First-principles data

Calculations on InNaS2 (R3m) with r2SCAN yield a volume of 21.3 Å³ per atom. In experiments on InNaS2 (R-3m), the volume is 20.76 Å³/atom (diffraction). Calculations on BaMg4Sr (Imm2) with r²SCAN+D3(BJ)+SOC yield a volume of 33.8 Å³ per atom. Calculations on Ag2GeS3 (Cmc21) with PET-OMat-S (machine-learned potential) yield a volume of 22.9 Å³ per atom. When Ag2GeS3 (Cmc21) is measured, the volume is 22.06 Å³/atom (diffraction). With PBEsol, we obtain for Ag4Au2CaSrY4 (Imm2) a volume of 23.7 Å³ per atom. Calculations on germanium(IV) sulfide (Pnnm) with vdW-DF2 yield a volume of 25.0 Å³ per atom. As measured, GeS2 (I-42d) has a volume of 22.88 Å³/atom (diffraction). With MACE-MPA-0 (machine-learned potential), we obtain for AsGaInN (R3m) (biaxially strained by -1% in the (0001) plane) a volume of 19.3 Å³ per atom. Calculations on ditin trioxide (C2/m) (biaxially strained by +2% in the (001) plane) with r²SCAN+D3(BJ) yield a volume of 16.3 Å³ per atom. With MACE-MPA-0 (machine-learned potential), we obtain for Pt3Ru5 (Amm2) a volume of 14.3 Å³ per atom. With PBEsol, we obtain for Mg3O4Zn (P4/mmm) a volume of 9.5 Å³ per atom. With PET-OMat-S (machine-learned potential), we obtain for Mg2O3Zn (Cmcm) a volume of 11.5 Å³ per atom. With r2SCAN, we obtain for BiIn2S6Sb (Pmn21) a volume of 24.6 Å³ per atom. With LDA, we obtain for Al4Pd5Sc (P4/mmm) a volume of 14.4 Å³ per atom.